Calculated properties

KAg3Cl5F [Amm2] by PET-MAD-S 1.6 (machine-learned potential) => E$_f$ -1.02 eV atom⁻¹
Ta$_2$Te$_3$ [C2/m, No. 12], isolated sheet, 2 layers by r²SCAN+D3(BJ) => E$_{vac}$ − E$_F$ 4.76 eV
AcAuAsH [P3m1], neutral Ac vacancy, 32-atom cell, from the pure elements by SevenNet-0 (machine-learned potential) => defect formation enthalpy ΔH$_f$ 3.82 eV
Ba2Pt6GaAs [R-3m], (11-20) surface, 13.4 Å film by r²SCAN+SOC => DOS within ~0.2 eV of E$_F$ 0.441 states/eV per atom
SnAu$_5$(10-10) slab [R32, No. 155], 7.4 Å film by DFT-PBEsol => E$_{vac}$ − E$_F$ 4.88 eV
Ga$_3$Hg$_2$Ba [P6/mmm, No. 191] by r²SCAN-L => DOS within ~0.4 eV of E$_F$ 0.394 states/eV per atom
Al$_8$Cu$_4$Zr [Immm, No. 71], neutral Al vacancy (12-fold site), 26-atom cell, from the pure elements by PET-OMAD-S (machine-learned potential) => defect formation enthalpy ΔH$_f$ 0.21 eV
HfTi4C5 [I4/m], Ta substituting for Ti, 1 in 12 by r²SCAN+SOC => DOS within ~0.4 eV of E$_F$ 0.159 states/eV per atom
Ba2N2At [C2/c], (010) surface, 8.8 Å film by rev-vdW-DF2 => ionisation energy 2.44 eV
rhombohedral lanthanum aluminate by SCAN => calculated maximum gap around the Fermi energy 4.386 eV, calculated E$_{LUMO}$ − E$_{HOMO}$ 4.386 eV [lab value: band gap = 5.6 eV (single crystal, optical measurement)]
RhCa$_2$F$_8$(001) slab [C2/m, No. 12], 12.7 Å film by DFT-r2SCAN => calculated energy band gap 0.21 eV
CsRb2Au3As2 [R-3m] by DFT-r2SCAN => a-axis lattice constant 6.442 Å, cell parameter along the c axis 20.82 Å
Bi$_2$Au$_3$Na$_2$Rb [R-3m, No. 166] by WC => calculated energy band gap 0.00 eV
In6Ga2TeSe7, neutral Te-on-Ga antisite (next to 1 In, 1 Se and 2 Te) in a sheet, 32-atom cell by HISS => calculated maximum gap around the Fermi energy 1.476 eV, calculated E$_{LUMO}$ − E$_{HOMO}$ 1.476 eV, cell spin magnetic moment 1 Bohr magnetons, highest spin magnetic moment among all atomic sites 0.380 Bohr magnetons
BiSb$_3$Te$_6$, slab cut parallel to the (010) plane, about 8 Å thick (on the ordered crystal's own axes), with S for the outermost Te by DFT-PBEsol => ionisation energy 4.93 eV
Ba2Bi2O7 [Imma], Sb substituting for Bi (site 1 of 2), 1 in 8 by r²SCAN+SOC (remark: doubtful: it includes the strain energy of another functional's geometry) => energy of substitution -2.69 eV